First-principles data

MgPdO2(OH)2 (Pm) was studied in HSE06+D3, where its average volume per atom equals 8.1 Å^3/atom. Within DFT-PBE, HfTa3O6 (R-3, No. 148) is found to have an average volume per atom of 14.2 Å^3/atom. Mn4F15 (C2, No. 5) was studied in PBE+U, where its average volume per atom equals 14.5 Å^3/atom. Within DFT-PBE, ilmenite-type CuVO3 (R-3, No. 148) is found to have an average volume per atom of 10.2 Å^3/atom. Li2PSe3 (P-31m, No. 162) was studied in DFT-PBE, where its average volume per atom equals 20.8 Å^3/atom. Within r2SCAN+rVV10, SrBiO2Br (Cmcm) is found to have an average volume per atom of 20.7 Å^3/atom. As measured, SrBiO2Br (Cmcm) has a volume of 20.88 Å³/atom (diffraction). PbAl2Te4 (P4/nbm) was studied in r2SCAN+rVV10, where its average volume per atom equals 32.0 Å^3/atom. Within r2SCAN+rVV10, CrSbTe (P213, No. 198) is found to have an average volume per atom of 24.4 Å^3/atom. Within DFT-r2SCAN, ZrSnS3 (Pnma, No. 62) is found to have an average volume per atom of 25.0 Å^3/atom. Measurements on it find a volume of 23.63 Å³/atom (295 K, diffraction). Within DFT-PBE, LiMoF4 (P-1, No. 2) is found to have an average volume per atom of 12.1 Å^3/atom. Within DFT-PBE, Be5Ge3Si2N10 (P1, No. 1) is found to have an average volume per atom of 9.1 Å^3/atom. Within DFT-r2SCAN, Bi3ThO4F5 (P4, No. 75) is found to have an average volume per atom of 14.9 Å^3/atom. Within DFT-r2SCAN, LaZnSbO (P4/nmm, No. 129) is found to have an average volume per atom of 21.5 Å^3/atom. Within DFT-HSE06, NaZnBO3 (C2/c, No. 15) is found to have an average volume per atom of 10.2 Å^3/atom. Within DFT-r2SCAN, B4O3N2 (Imm2) is found to have an average volume per atom of 6.5 Å^3/atom. Within DFT-PBE, NdNi4B (P6/mmm, No. 191) is found to have an average volume per atom of 13.0 Å^3/atom. In experiments on it, the volume is 12.74 Å³/atom (diffraction). Within DFT-r2SCAN, RbCuCl3 (C2/c) is found to have an average volume per atom of 25.9 Å^3/atom. As measured, RbCuCl3 (Pbcn) has a volume of 25.63 Å³/atom (diffraction). Within DFT-r2SCAN, Pd5HgP (P4/mmm, No. 123) is found to have an average volume per atom of 15.7 Å^3/atom. beryllium oxide (Pnnm, No. 58) was studied in DFT-r2SCAN, where its average volume per atom equals 6.9 Å^3/atom. Experiment gives BeO (P63mc) a volume of 6.90 Å³/atom (diffraction). Within r2SCAN+rVV10, silver pyrovanadate (R-3, No. 148) is found to have an average volume per atom of 19.9 Å^3/atom. Within DFT-PBE, Lu2Ge3O6N2 (C2/m, No. 12) is found to have an average volume per atom of 11.8 Å^3/atom. SbBr4Cl (Cmcm, No. 63) was studied in r2SCAN+D4, where its average volume per atom equals 36.1 Å^3/atom. V2CoB6 (P6/mmm, No. 191) was studied in DFT-r2SCAN, where its average volume per atom equals 7.8 Å^3/atom. Within DFT-r2SCAN, Mg2O(SO4) (I41/amd, No. 141) (no spin) is found to have an average volume per atom of 11.1 Å^3/atom. K3Rh6Ge2Sb4 (I4/mmm) was studied in DFT-PBEsol, where its average volume per atom equals 23.1 Å^3/atom. Within DFT-r2SCAN, NaNi3ScO5 (P2/m, No. 10) is found to have an average volume per atom of 10.0 Å^3/atom. Within r2SCAN+U, CsMnAlF6 (Imma, No. 74) is found to have an average volume per atom of 15.2 Å^3/atom. Within DFT-PBEsol, cesium dicyanamide (P1, No. 1) is found to have an average volume per atom of 16.0 Å^3/atom. AgTiF6 (C2) was studied in r2SCAN+U, where its average volume per atom equals 14.9 Å^3/atom. Experimentally, AgTiF6 (P-1) has a volume of 14.10 Å³/atom (diffraction). potassium permanganate (R3m, No. 160) (no spin) was studied in DFT-r2SCAN, where its average volume per atom equals 16.8 Å^3/atom. Experimentally, KMnO4 (Pnma) has a volume of 16.20 Å³/atom (diffraction). BaPt2Si2 (P4/nmm, No. 129) was studied in DFT-PBE, where its average volume per atom equals 20.1 Å^3/atom. Sr2SbI (R-3m, No. 166) was studied in r2SCAN+rVV10, where its average volume per atom equals 39.3 Å^3/atom.